We ran r2SCAN+rVV10 on the (10-14) surface of NaAgIn2Se4 [R3m] and found that its surface formation energy is 0.46 J/m^2. We ran evGW0 from r2SCAN on rhombohedral ZnAlON [R3m, No. 160] and found that its minimum direct band gap (evGW0) is 4.61 eV. When orthorhombic KMnHTe [Cmcm, No. 63] is calculated with r2SCAN+rVV10, the formation energy is -0.55 eV/atom. We ran r²SCAN on monoclinic KTaSb2O6 [Pc, No. 7] and found that its net spin moment is 0.00 Bohr magnetons per atom. We ran r²SCAN on tetragonal Ta4CoSi [P4/nbm, No. 125] and found that its computed electronic band gap is 0.00 eV. When triclinic BiOF2 [P-1, No. 2] is calculated with HSE06+D3, the formation energy is -1.63 eV/atom. When cubic NiRh3Si8 [Pm-3m, No. 221] is calculated with r²SCAN, the plasma frequency anisotropy ωp,mid/ωp,max along the principal axes is 1, the solar absorptivity of a planar surface is 42 %, the T_vis (daylight, 10 nm thick film) is 40 %, the plasmonic FOM (−Re ε/Im ε) at 633 nm is 0.32, the reflectivity R(λ = 633 nm) is 51 % and the reflectance contrast between polarisations at 633 nm is 0 points. When AlSbO4 [Cmm2] is calculated with r²SCAN, the density is 5.76 g/cm3, the energy above the convex hull of competing phases is 23 meV/atom and the energy of cohesion is 5.21 eV/atom. We ran r²SCAN on a (101) slab of tetragonal Na4AgAu [P4/mcc, No. 124] and found that its work function Φ is 2.79 eV. We ran r2SCAN+rVV10 on tetragonal Cd2AsI [P-4m2, No. 115] and found that its density is 5.36 g/cm3, its energy above the convex hull of competing phases is 35 meV/atom and its energy of cohesion is 2.13 eV/atom. When tetragonal AlIrTeO6 [P-421m, No. 113] is calculated with HSE06, the formation energy is -1.49 eV/atom. When monoclinic NaNbO3 [Pc, No. 7] is calculated with PBEsol, the formation energy is -2.56 eV/atom. In the lab, NaNbO3 (orthorhombic perovskite, Pbcm) shows a formation enthalpy of -1299 kJ/mol (powder, 298 K, oxide melt solution calorimetry with thermochemical cycle).